Crystal  Space group  System  Method  Remark  Result  expt.
orthorhombic Au4PbGeP4  Amm2, orthorhombic  (010) plane strained biaxially by +2.25%  PBE  -  lattice constant a 11.47 angstrom; b lattice parameter 3.206 angstrom; lattice parameter c 11.72 angstrom; calculated density 9.178 g/cc; nearest-neighbor distance averaged over all atoms 2.410 angstrom; shortest P nearest-neighbour distance 2.217 angstrom  -
lonsdaleite (carbon)  P63/mmc, hexagonal  (0001) plane strained biaxially by +0.8%  non-SCC DFTB (tight binding)  -  direction-averaged hole mass m_h (harmonic mean) 0.587 mₑ; E_strain 3.103 meV/atom; average of the two in-plane principal stresses (tension taken as positive) 10.69 GPa  unstrained C (diamond, Fd-3m): hole mass 0.75 m_e (300 K, density-of-states)
MnB2  P6/mmm  -  r2SCAN  not the ground state; doubtful  average volume per atom 8.0 Å^3/atom  volume 7.92 Å³/atom (diffraction)
tetragonal CdSn2ZnO4  P4mm, tetragonal  -  LDA  -  CBM effective mass 0.46 mₑ  -